DFT results

Formula	Symmetry	System	Method	Remark	Result	expt.
trigonal Co₂AlGa₂	P3̄m1, #164	-	DFT-r2SCAN	-	bulk modulus 155 GPa	-
rhombohedral Li₂HCl	R3̄m, #166	+1% isotropic strain within the (0001) plane	DFT-PBEsol	without LO-TO splitting	highest zone-center phonon 744 cm-1	-
rhombohedral La₂SnBr₂	R3̄m, #166	-	RPA@r2SCAN	-	formation energy -1.60 eV/atom	-
Sr	Im-3m	+1.5% biaxial strain in the (111) plane	r2SCAN+rVV10	-	density of states within about 0.2 eV of the Fermi level 1.564 states/eV per atom; mean Fermi velocity 2.938 10⁵ m/s; energy relative to the unstrained cell 2.498 meV/atom; mean in-plane stress, positive in tension 0.404 GPa	-
tetragonal La₂InO₂	I4/mmm, #139	+0.8% isotropic strain within the (001) plane	DFT-PBEsol	-	energy relative to the unstrained cell 0.744 meV/atom; mean in-plane stress, positive in tension 0.678 GPa	-
tetragonal Fe₇Pd	I4/mmm, #139	-	DFT-PBEsol	-	formation energy 0.06 eV/atom	-
rhombohedral Ag₃Mn₃VSe₈	R3̄m, #166	-	DFT (LDA)	-	calculated band gap 0.00 eV	-
hexagonal arsenic pentachloride	P6₃/mmc, #194	cell parameters taken from SbCl₅	r2SCAN+D3(BJ)	-	electron effective mass 0.61 m_e	-
Lu6PdIn2	P-62m	-	DFT-r2SCAN	-	formation energy -0.49 eV/atom	-
orthorhombic Pt₅Al₇	Amm2, #38	-	DFT-HSE06	-	calculated band gap 0.00 eV	-
monoclinic NaTaI₆	C2/m, #12	+1% isotropic strain within the (010) plane	HSE06+D3	-	lattice constant a 7.659 Å; lattice constant b 12.39 Å; lattice constant c 7.403 Å; density 4.843 g/cm³; mean distance to the nearest neighbour 2.790 Å; shortest distance from Na to its first shell of neighbours 3.137 Å	-
rhombohedral Y₄PdCu₂Zn	R3̄m, #166	-	r2SCAN+rVV10	-	formation energy -0.44 eV/atom	-
β-indium monoselenide	-	+1% uniaxial deformation along [0001]	r2SCAN+D3(BJ)	without LO-TO splitting	highest zone-center phonon 228 cm-1	unstrained InSe (P63/mmc): highest zone-centre phonon = 227 cm⁻¹ (micro-Raman at room temperature)
SiSSe	Pmm2	-	r2SCAN+D3(BJ)	-	calculated band gap 0.94 eV	-
tetragonal ordered Tl₂S₂.₅Te₀.₅	I4/m, #87	-	DFT-PBEsol	-	density of states within about 0.2 eV of the Fermi level 0.516 states/eV per atom	-
ScFeAl2	Cmcm	spins alternating (001) planes	DFT-r2SCAN	-	magnetic moment 0.00 μB/atom	-
rhombohedral Ag₂MnSO₆	R3, #146	-	PBEsol+DMFT	-	largest lasting moment of a d shell in the paramagnet 2.963 μB; largest instantaneous moment of a d shell 3.158 μB	-
MnP-type molybdenum monoarsenide	-	+0.75% uniaxial deformation along [010]	DFT-HSE06	-	calculated band gap 0.00 eV	-
Nb2IrCo	R-3m	-	HSE12s	-	magnetic moment 0.22 μB/atom	-
monoclinic CH₇P₇O₄	Pc, #7	-	mTASK	doubtful	hole mass (harmonic mean over directions) 4.560 m_e	-
orthorhombic MnFeCo₃Ni₃	Cccm, #66	-	PBEsol+DMFT	-	largest lasting moment of a d shell in the paramagnet 3.298 μB; largest instantaneous moment of a d shell 3.517 μB	-
trigonal Hf₃SSe₃Te₂	P3m1, #156	-	rev-vdW-DF2	-	density of states within about 0.2 eV of the Fermi level 0.239 states/eV per atom	-
tetragonal Sc₂TeN	P4/mmm, #123	-	DFT-HSE06	-	calculated band gap 0.00 eV	-
hexagonal LaCuAl	P6̄m2, #187	-	DFT-HSE06	-	calculated band gap 0.00 eV	-